Computed values

## AgCu2SbSe4 (space group I-42m)
DFT (PBEsol) results
bulk modulus K: 64 GPa

## Ga2NSb (space group Cm)
DFT (PBEsol) results
average DOS within approximately ±0.2 eV of the Fermi level: 0.186 states/eV per atom

## SbTe2Se3 (space group Pm)
HSE06 hybrid DFT results
remark: doubtful: it relaxed to a cell whose proportions differ from the given one's by over 8%
V/N: 29 Å^3/atom

## MnPd7 (space group Fm-3m), on the lattice of MnFe7
TPSS results
net spin moment: 0.7 Bohr magnetons per atom

## BaRhGeSi2 (space group I4mm)
AM05 results
V/N: 20 Å^3/atom

## ordered GaP0.5As0.25Sb0.25 (space group P-4m2)
GFN1-xTB (tight binding) results
c44: 36.48 GPa
VRH Poisson's ratio: 0.299
theoretical Vickers hardness (Hv, empirical model): 4.412 GPa
polycrystalline longitudinal elastic wave velocity vl: 4.714 km/s
S-wave velocity of the polycrystalline material: 2.524 km/s
Debye temperature from elastic wave velocities: 289.6 K

## AlRu2B2 (space group P4/mbm)
MACE-MPA-0 (machine-learned potential) results
remark: doubtful: it relaxed to a cell whose proportions differ from the given one's by over 8%
VRH shear modulus G: 113.3 GPa
Hill-averaged Young's modulus: 306.6 GPa
c11: 460.6 GPa
c12: 279.6 GPa
c13: 276.1 GPa
c33: 557.2 GPa

## ordered GaTe0.5Se0.5 (space group P-6m2), +1.2% uniaxial strain along [11-20]
DD-r²SCANH+SOC results
computed direct gap Eg,dir: 1.032 eV
lab value: GaTe0.5Se0.5 (alloy, monoclinic, C2/m): band gap = 1.8 eV (nanostructure, photoluminescence)

## K2MgH3F (space group Immm), -1% biaxial strain in the (001) plane
DFT (PBEsol) results
V/N: 15 Å^3/atom

## Hf2TiZr6Ag3 (space group Cmmm), +3% biaxial strain in the (001) plane
r²SCAN+SOC results
average DOS within approximately ±0.4 eV of the Fermi level: 0.870 states/eV per atom

## BaCdGaGe2 (space group I-4m2)
rev-vdW-DF2 results
average DOS within approximately ±0.2 eV of the Fermi level: 0.362 states/eV per atom

## MgBe3O4 (space group P63mc)
r2SCAN meta-GGA results
formation energy: -2.9 eV atom⁻¹